{"formula": "Mo3O8Zn2", "sg": "P2_13, No. 198", "lab value": "Mo3O8Zn2 (P63mc): volume 10.94 Å³/atom (diffraction)", "xc": "r2SCAN", "mean atomic volume [Å³ per atom]": 11.6}